Computed values

At the HSE06 level, CuIr2Ta (I4/mmm, #139) (remark: without LO-TO splitting) shows a maximum zone-center phonon frequency (no LO-TO splitting) of 211 cm^-1.

At the PET-OMAD-S+D3(BJ) (machine-learned potential) level, Zn2SrCs2Se2S2 (C2/m, #12) shows a bulk modulus B of 33 GPa.

At the r2SCAN level, zinc-blende aluminum arsenide shows a direction-averaged optical dielectric constant of 8.211, a long-wavelength index of refraction (isotropic average) of 2.865 and a double refraction (ne − no) of 0.000. Measurements on it find an electronic permittivity of 8.16 and a refractive index of 3.3 (zincblende, about 540-590 nm where possible).

According to r2SCAN+SOC, HfS (I41md) (-1% biaxial strain in the (001) plane) has a volume per atom of 16.9 Å^3/atom.